Computed values

Q: What does hybrid DFT (HSE06) give for barium acetylide in No. 15?
A: The calculated bandgap is 3.3 eV.

Q: What does DFT (r2SCAN) give for a neutral In vacancy (site 1 of 6) in In6AlP5Sb2 in R3m (42-atom cell) (remark: doubtful)?
A: The total spin moment per cell is 0.936 μ_B.

Task: estimate the DFT (r2SCAN) result for a sheet of CuAs2Se in P3m1 (2 layers) (remark: doubtful).
Answer: work function φ 4.4 eV

Task: estimate the hybrid DFT (HSE06) result for a neutral Na vacancy in NaLiBa2H6 in P4/mmm (40-atom cell, from the pure elements) (remark: doubtful: it includes the strain energy of another functional's geometry).
Answer: formation energy 3.4 eV

Task: estimate the hybrid DFT (HSE06) result for a L21 YAu2In(110) slab (9.7 Å film) (remark: doubtful: it includes the strain energy of another functional's geometry).
Answer: surface energy γ 1.0 J/m²

Q: What does DFT (LDA) give for a (100) slab of Pb4SnS5 (lead tin sulfide) in No. 87 (4.6 Å film)?
A: The E_vac − E_CBM is 4.3 eV.

Q: What does HSEsol give for a zinc(II) oxide(110) slab in No. 87 (17.4 Å film)?
A: The E_vac − E_CBM is 4.0 eV.
Experimentally, ZnO (wurtzite, P63mc) has an electron affinity of 4.35 eV.

Q: What does MACE-MPA-0 (machine-learned potential) give for CaZnSi2N4 in No. 82?
A: The VRH shear modulus G is 79.48 GPa, the Hill Young's modulus EH is 204.8 GPa, the elastic stiffness c11 is 310.5 GPa, the elastic stiffness c12 is 93.63 GPa, the elastic stiffness c13 is 137.3 GPa and the elastic stiffness c33 is 159.9 GPa.

Q: What does mBEEF give for neutral interstitial copper in Ga3P2As in No. 9 (36-atom cell, from the pure elements) (remark: doubtful: it includes the strain energy of another functional's geometry)?
A: The formation energy is 2.4 eV.

Task: estimate the MACE-MPA-0 (machine-learned potential) result for tetragonal tungstic oxide in No. 130.
Answer: volume per atom 14 Å3/atom
Measurements on it find a volume of 13.74 Å³/atom (diffraction).

Q: What does rVV10 give for a 2D sheet of Hf2NbTe6 (hafnium niobium telluride) in No. 12 (2 layers)?
A: The cleavage energy is 0.4 J/m².

Q: What does hybrid DFT (HSE06) give for a (0001) slab of Rh-In compound Rh2In3 in No. 164 (5.5 Å film)?
A: The calculated bandgap is 0.0 eV.

Task: estimate the DFT (PBEsol) result for Pb substituting for Sn in Sr2HfSnO6 in I4/m (1 in 4).
Answer: substitution energy 3.0 eV

Q: What does hybrid DFT (HSE06) give for a neutral F interstitial in Ac2ZnMnO6 in C2/m (30-atom cell) (remark: doubtful)?
A: The calculated largest gap near EF is 1.962 eV.

Q: What does r2SCAN+SOC give for a (100) slab of Ba2Cu2Cd2S5 (barium copper cadmium sulfide) in No. 12 (19.9 Å film)?
A: The E_vac − E_CBM is 2.3 eV.

Q: What does r2SCAN+rVV10 give for a (11-20) slab of InMnGaF6 (indium manganese gallium fluoride) in No. 149 (10.9 Å film)?
A: The E_vac − E_CBM is 2.8 eV.